GGA-PBE run on Ba2SnTiO6 (space group P4/mmm), -0.5% biaxial strain in the (110) plane finished: volume = 13.8 Å³ per atom
LAK run on Ca2ZrTiO6 (space group Fm-3m) finished: volume = 12.9 Å³ per atom
GGA-PBE run on YScAlN3 (space group P3m1) finished: volume = 11.6 Å³ per atom
PET-OMAD-S (machine-learned potential) run on wurtzite ZnSe (space group P63mc), -1.2% biaxial strain in the (10-10) plane finished: volume = 22.1 Å³ per atom [experimental value: unstrained ZnSe (P63mc): volume = 22.39 Å³/atom (diffraction)]
GGA-PBEsol run on Bi1 O3 Ru1 (space group R3c, rhombohedral), +2% biaxial strain in the (0001) plane finished: volume = 12.0 Å³ per atom
SevenNet-l3i5 (machine-learned potential) run on Co1 Fe3 (space group Cmmm, orthorhombic), -1.5% uniaxial strain along [010] finished: volume = 11.2 Å³ per atom
MACE-MPA-0 (machine-learned potential) run on ordered PbZr0.5Hf0.5O3 (space group P4mm, tetragonal) finished: volume = 14.9 Å³ per atom
GGA-PBEsol run on ordered Sc0.5Ga0.5N (space group P-4m2, tetragonal), +4.5% uniaxial strain along [100] finished: volume = 13.0 Å³ per atom
PET-OMat-S (machine-learned potential) run on Al1 Bi1 O3 (space group R3m, rhombohedral), -1.5% biaxial strain in the (0001) plane finished: volume = 11.2 Å³ per atom
GGA-PBE run on Mn2 Sn2 Sr1 (space group Cmcm, orthorhombic) finished: volume = 24.8 Å³ per atom
DFT-LDA run on Mo3 Nb1 Ni1 Ta1 (space group Cmm2, orthorhombic) finished: volume = 14.9 Å³ per atom
GGA-PBE run on Ag1 Bi1 O2 (space group P4mm, tetragonal) finished: volume = 16.5 Å³ per atom